Calculated properties

Crystal & Space group & Case & experiment & Method & Remark & Result \\
\hline
samarium orthochromite (SmCrO$_{3}$) & #62 & - & - & HSE06 & 4f moments left out & Cr spin moment 2.40 μB \\
CrB & Cmcm & - & - & r2SCAN+D3 & - & Cr spin moment 0.53 μB \\
Cr$_{2}$K$_{3}$P$_{3}$S$_{12}$ & #14 & - & - & PBE0 & it relaxed far from the starting structure & Cr spin moment 2.81 μB \\
rutile-type chromium(IV) oxide & - & - & - & HSEsol & - & Cr spin moment 1.78 μB \\
L12 CrPt$_{3}$ & - & - & ordered moment 2.88 μB (for Cr, polarized neutron diffraction), ordered moment 0.27 μB (Cu3Au type, for Pt, ordered state) & r2SCAN0 & - & Cr spin moment 3.37 μB; Pt spin moment 0.40 μB \\
hexagonal CrH & P63/mmc & - & - & r2SCAN+rVV10 & - & Cr spin moment 2.27 μB \\
cadmium selenochromite spinel & - & - & - & RPBE & - & Cr spin moment 2.93 μB \\
Cr3C2 & Pnma & - & - & B3LYP & - & Cr spin moment 2.29 μB; C spin moment 0.18 μB \\
A15 trichromium silicide & - & - & - & rev-vdW-DF2 & - & Cr spin moment 0.00 μB \\
Cr$_{5}$Se$_{8}$Tl & #12 & on the r2SCAN structure & - & r2SCAN with its own U and V & - & Cr spin moment 3.35 μB \\
chromium germanium carbide MAX phase & #194 & - & - & r2SCAN & - & Cr spin moment 1.96 μB \\
CrBr3 & R-3 & - & ordered moment 2.83 μB (rhombohedral BiI3 type, for Cr, polarized neutron diffraction) & vdW-DF2 & - & Cr spin moment 2.84 μB \\